Computed values

compound; symmetry; functional; remark; result; measured
In2AlN3; No. 156; DFT-PBEsol; -; calculated bandgap energy 0.30 eV; -
ordered Hf0.5Ti0.5O2; No. 12; LAK; doubtful: it includes the strain energy of another functional's geometry; formation energy per atom -3.63 eV atom⁻¹; HfTiO4 (orthorhombic alpha-PbO2 type, disordered, Pbcn): formation enthalpy -2034 kJ/mol (powder, 298 K, oxide-melt solution calorimetry with tabulated oxide enthalpies)